Computed values

CrC₆O₆ in Pnma, no. 62 | RPBE (remark: it relaxed far from the starting structure) | unit-cell parameter a 13.217 Å | length of lattice vector b 12.301 Å | unit cell dimension c 7.079 Å [experiment: a = 11.769, b = 11.092, c = 6.332 Å (diffraction, on the paper's own axes)]
LuNi₂B₂C in I4/mmm, no. 139 | r2SCAN | second-order elastic constant C33 337 GPa | second-order elastic constant C44 61.8 GPa | second-order elastic constant C66 156 GPa [experiment: C33 306.8 GPa (77 K, ultrasonic phase method), C44 59.7 GPa (77 K, ultrasonic phase method), C66 157.1 GPa (77 K, ultrasonic phase method)]
C15 ZrZn₂ in Fd3̄m, no. 227 | SCAN | Zr spin moment 0.68 Bohr magnetons
C40 VSi₂ | rVV10 | unit-cell parameter a 4.576 Å | unit cell dimension c 6.382 Å [experiment: a = 4.562, c = 6.359 Å (hexagonal, CrSi2 type)]
cubic ScF₃ | rev-vdW-DF2 | E_form -4.07 eV/atom [experiment: formation enthalpy -389.4 kcal/mol (298 K)]
LuIr₂ in Fd3̄m, no. 227 | PBE | V/N 17.7 A^3/atom [experiment: volume 17.30 Å³/atom (diffraction)]
wolframite-type MgWO₄ in P2/c, no. 13 | optB86b-vdW | bulk modulus 142 GPa [experiment: bulk modulus 144 GPa (single crystal, high-pressure single-crystal diffraction of Macavei and Schulz)]
MnGeO3 in Pbca | r²SCAN+rVV10 | V/N 12.0 A^3/atom [experiment: volume 12.07 Å³/atom (diffraction)]
beta-LiGaO₂ | revPBE | V/N 11.5 A^3/atom [experiment: volume 10.75 Å³/atom (diffraction)]
RbAg₂SbS₄ in P3₂21, no. 154 | RPBE (remark: it relaxed far from the starting structure) | V/N 33.0 A^3/atom [experiment: volume 26.49 Å³/atom (diffraction)]
AuIn₂ in Fm3̄m, no. 225 | PBEsol | longitudinal wave velocity v_l 3.09 km s⁻¹ | shear sound velocity 1.46 km s⁻¹ | Θ_D 171 K [experiment: Debye temperature 187 K (CaF2 type, calorimetric, extrapolated to 0 K)]
TlBiTe₂ in R3̄m, no. 166 | vdW-DF3-opt2 | V/N 34.9 A^3/atom